According to GGA-PBEsol, Cr3Sn (Pm-3n) has an average DOS within approximately ±0.2 eV of the Fermi level of 0.923 states/eV per atom, a shear modulus (VRH average) of 97.28 GPa, a Hill-averaged Young's modulus of 254.1 GPa, an elastic stiffness constant C11 of 366.3 GPa, an elastic stiffness constant C12 of 144.0 GPa and an elastic stiffness constant C44 of 89.00 GPa. At the PBE0@PBE level, CdCaC₂O₆ (R3̄, rhombohedral) shows a theoretical lowest direct bandgap of 7.160 eV. At the GGA-PBEsol level, GaTi₂ (P6₃/mmc, hexagonal) ((0001) plane strained biaxially by -1.5%) shows a basal-plane ρ_e-ph at 300 K of 70.71 uOhm cm, a 300 K lattice-scattering resistivity along c of 34.80 uOhm cm, a total EPC strength λ of 0.562 and an electron mean free path (EMFP) at 300 K of 2.228 nm. According to SevenNet-l3i5 (machine-learned potential), BeNa₂O₂ (I4/mmm, tetragonal) has a lowest optical phonon frequency at Γ (imaginary shown as negative) of 125.1 1/cm. At the GGA-PBEsol level, wurtzite ZnTe shows a lowest optical phonon frequency at Γ (imaginary shown as negative) of 44.25 1/cm, an average lattice thermal conductivity at 300 K of 17.40 W/m-K, a lattice thermal conductivity perpendicular to the c axis at 300 K of 17.25 W/m-K, a lattice thermal conductivity in the c direction at 300 K of 17.69 W/m-K and an orientation-averaged phonon thermal conductivity at 300 K for isotopically pure material of 18.04 W/m-K. Measurements on ZnTe (F-43m) find a thermal conductivity of 18 W/(m K) (300 K) and a thermal conductivity of 0.18 W/(cm K) (300 K, lattice part). Measurements on ZnTe (cubic, F-43m) find a thermal conductivity of 0.18 W/(cm K), or 18 W/(m K) (300 K). At the rev-vdW-DF2 level, HfZr₂C₃ (P3̄m1, trigonal) shows an average DOS within approximately ±0.2 eV of the Fermi level of 0.147 states/eV per atom. At the PET-OMAD-S (machine-learned potential) level, BeZn2Cu3 (P-3m1) shows a cell volume per atom of 11.5 A^3/atom. According to WC, Zn₂MgSSe₂ (I4̄m2, tetragonal) (remark: doubtful: it includes the strain energy of another functional's geometry) has a formation energy from the elements of -0.89 eV atom⁻¹. According to GGA-PBEsol, AlBPSb (P3m1, trigonal) has a theoretical energy band gap of 0.60 eV. According to rSCAN, Rb₂O₆IBr (R3m, rhombohedral) (remark: doubtful: it includes the strain energy of another functional's geometry) has a formation energy from the elements of -0.91 eV atom⁻¹. According to GGA-PBEsol, Ti₃NbN₄ (Cmmm, orthorhombic) has a lowest optical phonon frequency at Γ (imaginary shown as negative) of 162.3 1/cm. According to LAK, NiMgSb (F4̄3m, cubic) (in the MgPdSb lattice) has an average DOS within approximately ±0.2 eV of the Fermi level of 0.576 states/eV per atom, a ⟨v_F⟩ of 5.890 10⁵ m/s and a maximum local spin moment of 0.000 μ_B.